{"compound": "LaBiGa2O6", "space_group": "#164", "method": "MS2", "hole mass (harmonic mean over directions) [m_e]": 2.518}
{"compound": "WCrO6", "space_group": "#123", "method": "DFT-PBEsol", "density [g/cm³]": 5.383, "mean distance to the nearest neighbour [Å]": 1.834, "lattice constant a [Å]": 3.726, "lattice constant c [Å]": 7.372, "mean distance from the Cr site to its 6 nearest neighbours [Å]": 1.837}
{"compound": "Pb3SnO4", "space_group": "P4mm", "method": "HSE06@PBE", "calculated band gap [eV]": 1.64}
{"compound": "MoSSe", "space_group": "P-6m2", "system": "+5.4% shear strain between [1-100] and [11-20]", "method": "GFN1-xTB (tight binding)", "calculated smallest direct gap [eV]": 0.552}
{"compound": "SrPbTi2O6", "space_group": "#107", "method": "DFT-PBE", "remark": "doubtful", "hole mass (harmonic mean over directions) [m_e]": 0.943}
{"compound": "Pt7FeNi8", "space_group": "#69", "method": "DFT-PBE", "density [g/cm³]": 14.86, "mean distance to the nearest neighbour [Å]": 2.608, "lattice constant a [Å]": 5.389, "lattice constant b [Å]": 10.78, "lattice constant c [Å]": 14.55, "mean distance from the Pt site to its 14 nearest neighbours [Å]": 2.799}
{"compound": "Hf2ZrTiO8", "space_group": "P2/m", "method": "WC", "mean electron effective mass [electron masses]": 1.44}
{"compound": "β-Fe2PO5", "space_group": "#141", "system": "-0.5% [110] uniaxial strain", "method": "DFT-PBEsol", "density of states within about 0.4 eV of the Fermi level [states/eV per atom]": 0.522, "largest spin moment on one atom [μB]": 3.538, "energy relative to the unstrained cell [meV/atom]": 0.136, "uniaxial stress, positive in tension [GPa]": -0.885, "experimental value": "unstrained Fe2PO5 (Pnma): ordered moment = 4.22 μB (for Fe, the larger of two iron sites, at 12.1 K)"}
{"compound": "Ga3AlAs4", "space_group": "#38", "system": "at a pressure of 8 GPa", "method": "DFT-r2SCAN", "mean electron effective mass [electron masses]": 0.29}
{"compound": "Rb2Sn2O3", "space_group": "#166", "system": "(0001) plane strained biaxially by +1%", "method": "SevenNet-0 (machine-learned potential)", "volume [Å³ per atom]": 25.4, "experimental value": "unstrained Rb2Sn2O3 (R-3m): volume = 23.07 Å³/atom (diffraction)"}
{"compound": "rock-salt ScN", "space_group": "Fm-3m", "system": "-1% biaxial strain in the (001) plane", "method": "DFT-PBEsol", "lowest optical phonon at the zone centre (negative if imaginary) [cm⁻¹]": 280.5}
{"compound": "Pb2RuHfO6", "space_group": "#87", "method": "SCAN", "density of states within about 0.2 eV of the Fermi level [states/eV per atom]": 0.276, "spin polarisation near the Fermi level [%]": -100, "largest spin moment on one atom [μB]": 1.398}
{"compound": "TaVN2", "space_group": "P3m1", "method": "PET-MAD-S 1.6 (machine-learned potential)", "bulk modulus [GPa]": 243}
{"compound": "Al2PSb", "space_group": "#46", "method": "SevenNet-0 (machine-learned potential)", "energy relative to the P-4m2 order [meV/atom]": 5.791}
{"compound": "Tl6SiGeF14", "space_group": "Cmmm", "system": "+2.4% biaxial strain in the (100) plane", "method": "DFT-r2SCAN", "remark": "doubtful", "hole mass (harmonic mean over directions) [m_e]": 1.151}
{"compound": "CdZn6Se3Te4", "space_group": "#160", "system": "(0001) plane strained biaxially by +3%, remaining dimensions unchanged", "method": "DFT-PBEsol", "remark": "doubtful: the gap is so narrow that the bands may be crossed or inverted", "calculated band gap [eV]": 0.12}
{"compound": "HfZr3O8", "space_group": "#21", "method": "DFT-PBEsol", "mean electron effective mass [electron masses]": 0.61}
{"compound": "WMo3S6Se2", "space_group": "#187", "system": "+1.5% [11-20] uniaxial strain", "method": "PBE+D3(BJ)", "lattice constant c [Å]": 24.42, "density [g/cm³]": 6.308, "mean distance to the nearest neighbour [Å]": 2.430, "shortest distance from S to its first shell of neighbours [Å]": 2.402, "longest distance from S to its first shell of neighbours [Å]": 2.415, "mean transverse strain [%]": -0.273}
{"compound": "SrPd2BiP", "space_group": "#107", "method": "MS2", "remark": "doubtful: it includes the strain energy of another functional's geometry", "formation energy [eV per atom]": -0.62}
{"compound": "CoPdNi2Ge4", "space_group": "Pm", "system": "+1.5% uniaxial strain along [100]", "method": "PET-OMat-S (machine-learned potential)", "volume [Å³ per atom]": 14.3}
{"compound": "magnesium hafnate", "space_group": "#99", "method": "GW (G0W0 from PBE)", "calculated smallest direct gap [eV]": 3.638}
{"compound": "MnFe2Ni9", "space_group": "Cmmm", "method": "PET-OMat-S (machine-learned potential)", "formation energy [eV per atom]": -0.10}
{"compound": "CoNi6Cu", "space_group": "#123", "system": "+0.8% [001] uniaxial strain", "method": "MACE-MPA-0 (machine-learned potential)", "energy relative to the unstrained cell [meV/atom]": 0.345, "uniaxial stress, positive in tension [GPa]": 1.256}
{"compound": "Li2CaGeO4", "space_group": "I-42m", "system": "-1% biaxial strain in the (001) plane", "method": "PW91", "mean electron effective mass [electron masses]": 0.48}
{"compound": "WMo6C7", "space_group": "#187", "system": "at a pressure of 6 GPa", "method": "DFT-PBE", "volume [Å³ per atom]": 10.3}
{"compound": "Hf2P3I3", "space_group": "#6", "system": "(001) plane strained biaxially by -1%", "method": "PBE+D3(BJ)", "longest distance from P to its first shell of neighbours [Å]": 2.211, "strain normal to the (001) plane [%]": 0.622}
{"compound": "Ga2AlAs3", "space_group": "#156", "method": "PBEsol+D3(BJ)", "elastic constant C33 [GPa]": 147.3, "elastic constant C44 [GPa]": 37.07}
{"compound": "NaMn3F7", "space_group": "#74", "method": "PBE+U", "largest spin moment on one atom [μB]": 4.680}
{"compound": "Mg2SiGeO6", "space_group": "#146", "system": "(0001) plane strained biaxially by +1%", "method": "DFT (LDA)", "lowest optical phonon at the zone centre (negative if imaginary) [cm⁻¹]": 247.4, "mean electronic relative permittivity": 3.386, "long-wavelength refractive index (mean over directions)": 1.840, "birefringence (extraordinary less ordinary index)": -0.086}
{"compound": "Ni5Zn2B2As", "space_group": "#127", "method": "DFT-PBE", "net magnetic moment [μB per atom]": 0.00}
{"compound": "Zr2Sn3S5Se5", "space_group": "P3m1", "method": "rev-vdW-DF2", "volume [Å³ per atom]": 24.5}
{"compound": "TaSbO5", "space_group": "Pm", "system": "+3.6% uniaxial strain along [010]", "method": "GLLB-SC", "calculated band gap [eV]": 2.40}